DFT results

Q: What does DFT (PBE) give for InPt<sub>2</sub>Sr<sub>2</sub> [Immm]?
A: The volume is 25.8 Å³ per atom.
As measured, InPt2Sr2 (C2/c) has a volume of 24.86 Å³/atom (diffraction).

Q: What does r2SCAN+rVV10 give for stannite ZnCu<sub>2</sub>SiTe<sub>4</sub> [I-42m]?
A: The volume is 26.2 Å³ per atom.

Q: What does HSE06 defect energies in mass action give for 4H-SiC grown at T = 1900 °C with anion share 1 and doped with Al to 10^19.55 cm^-3?
A: The log₁₀ of the valence-band hole concentration in cm⁻³ is 18.36, the log10 of the compensating charge concentration in cm⁻³ is 15.68 and the supersaturation expressed as a chemical potential difference is -0.314 eV.

Q: What does DFT (r2SCAN) give for MoWSi<sub>3</sub> [P4/nmm]?
A: The density ρ is 8.89 g/cm³, the energy relative to competing phases is 4 meV/atom, the cohesive energy E<sub>c</sub> is 5.89 eV/atom and the Fermi-level density of states is 0.13 per eV per atom.

Q: What does Quantum ESPRESSO (PBE, charged gate) give for the H–Si<sub>3</sub>–H thin film at a strain of −1% and a hole concentration of 1.5 × 10¹³ cm⁻²?
A: The Stark shift ΔE<sub>g</sub> is -14 meV and the capacitive effective thickness is 1.72 nm.

Q: What does VASP (mBJ) give for a 4H-B<sub>4</sub>AsP<sub>3</sub> layer (d = 20 µm, doping N = 7·10¹⁵ cm⁻³) (remark: an upper limit)?
A: The log₁₀ of the tunnelling current density J<sub>t</sub> at the breakdown voltage is -20 A/cm².

Task: estimate the DFT code (PBE) result for MoC/HfO<sub>2</sub> (2.9 nm)/SiO<sub>2</sub> (0.4 nm) with 1 Al in the cap plane and 2 Ir in the contact plane.
Answer: gate-source threshold voltage 0.152 V, log10 of the gate leakage current density -6.41 A/cm², channel sheet carrier density 9.08 10¹²/cm², metal gate EWF 4.36 eV and work of separation W<sub>sep</sub> 2.98 J m-2

Task: estimate the DFT (r2SCAN) result for LuYO2Cl2 [P4mm].
Answer: enthalpy of formation -3.37 eV/atom

Task: estimate the r2SCAN+rVV10 result for Bi<sub>3</sub>Ba(100) surface [Pm-3m].
Answer: work function Φ 4.10 eV

Task: estimate the DFT (r2SCAN) result for Si: the Si(001) surface with 2 Ge and 3 H added, structure fbc635.
Answer: energy relative to the starting structure -0.29 eV

Q: What does DFT (r2SCAN) give for TlCu<sub>2</sub>YP<sub>2</sub> [P-3m1]?
A: The theoretical E<sub>gap</sub> is 0.00 eV.

Q: What does r2SCAN+rVV10 give for OsBaO<sub>5</sub> [P4] (spin-restricted)?
A: The enthalpy of formation is -1.68 eV/atom.